Formula & Symmetry & Case & Functional & Remark & Result & experiment \\
\hline
β-GaN & - & - & PET-OMat-S+D3(BJ) (machine-learned potential) & - & volume 11.5 Å³ per atom & GaN (P63mc): volume = 11.52 Å³/atom (diffraction) \\
Si & - & freestanding sheet & PBEsol & - & mean in-plane Young's modulus of the sheet 70.63 N/m & - \\
Nb$_2$Se$_3$ & P2$_1$/m & - & PBE & - & shortest distance between two atoms 2.526 Å & - \\
SnZrS$_2$Se$_2$ & P3m1 & Br$_\text{S}$ defect (next to 3 Sn), 1 out of 8 & PBE+D3(BJ) & doubtful & net spin moment of the cell 0.203 μB; largest spin moment on one atom 0.014 μB & - \\
InSn & C2/m & (010) surface, 10.2 Å film & WC & - & work function 3.87 eV & - \\
ZrSeTe & P3m1 & freestanding sheet, 3 monolayers & LDA & - & density of states within about 0.2 eV of the Fermi level 0.258 states/eV per atom & - \\
Co$_3$La$_2$ & Cmce & Fe$_\text{Co}$ defect (site 1 of 2), doped with 16.7% iron & PBE & - & density of states within about 0.4 eV of the Fermi level 1.067 states/eV per atom; spin polarisation near the Fermi level -31.40 %; net spin moment of the cell 4.28 μB; largest spin moment on one atom 1.810 μB & - \\
Al$_3$Co & Pm$\bar{3}$m & Si$_\text{Al}$ defect, 1 out of 24 & PBEsol & - & density of states within about 0.4 eV of the Fermi level 0.417 states/eV per atom & - \\
HfZrO4 & I41/a & (110) surface, 7.1 Å film & r2SCAN & - & ionization potential 6.08 eV & - \\
ordered TiSi$_{0.5}$Ge$_{0.5}$ (010) & P$\bar{6}$m2 & d$_{slab}$ = 7.0 Å & PBEsol & - & work function 3.47 eV & - \\
ordered In$_{0.6}$Al$_{0.4}$As (100) & Imm2 & d$_{slab}$ = 4.2 Å & r2SCAN & doubtful: it includes the strain energy of another functional's geometry & surface energy 0.55 J/m² & - \\
ordered RuGe$_{0.5}$Si$_{0.5}$ & P2$_1$ & - & PBEsol & - & volume 13.5 Å³ per atom & - \\
delafossite CoPtO$_2$ & - & Co$_\text{Pt}^{×}$ defect, 28 atoms/cell & PBE & - & density of states within about 0.4 eV of the Fermi level 0.303 states/eV per atom; spin polarisation near the Fermi level -18.71 %; net spin moment of the cell 0.948 μB; largest spin moment on one atom 0.919 μB & - \\
ZrGeSb (101) & P4/nmm & d$_{slab}$ = 6.9 Å & MACE-MPA-0 (machine-learned potential) & - & surface energy 1.06 J/m² & - \\
Zr$_2$As$_3$PS$_{12}$ & Pm & - & PBE & doubtful & mean electronic relative permittivity 7.031; long-wavelength refractive index (mean over directions) 2.652 & - \\
Ga$_2$MgGeN$_4$ & Pmm2 & Mg$_\text{Ge}^{×}$ defect, 32-atom supercell, elemental reference states & PBEsol & - & formation energy 1.77 eV & - \\
Ba3ZrHf2O9 & P4/mmm & neutral Hf vacancy, 30-atom cell, from the pure elements & r2SCAN & doubtful: it includes the strain energy of another functional's geometry & formation energy 18.13 eV & - \\
ordered Mg$_{0.5}$Zn$_{0.5}$Se$_{0.25}$Te$_{0.75}$ & Pmm2 & - & PBE & - & volume 30.2 Å³ per atom & - \\
NiTi & P21/m & (010) surface, 11.9 Å film & PBEsol & - & mean distance to the nearest neighbour 2.450 Å; distance between the film's outermost nuclei 9.792 Å; shortest distance between two atoms 2.421 Å & - \\
Nb$_2$TaN$_3$ & P$\bar{6}$m2 & - & LDA & doubtful: the average over energy may be far from the value at the Fermi level itself, and can even change the other way & density of states within about 0.4 eV of the Fermi level 0.112 states/eV per atom & - \\
ordered AlTe$_{0.5}$Se$_{0.375}$S$_{0.125}$ & - & freestanding sheet & PBEsol & doubtful & electron affinity 3.78 eV & - \\
α-quartz SiO$_2$ & - & Ga$_\text{Si}$ defect, doped with 16.7% gallium & PBEsol & - & net spin moment of the cell 1 μB; largest spin moment on one atom 0.178 μB & - \\
K$_2$PO$_3$F & Pnma & V$_\text{K}^{×}$ defect (8-fold site), 28 atoms/cell & r2SCAN & - & net spin moment of the cell 1 μB; largest spin moment on one atom 0.139 μB & - \\
ordered TiMo$_{0.5}$W$_{0.5}$Ge$_2$Si$_2$ & C2 & - & LDA & - & calculated band gap 0.00 eV & - \\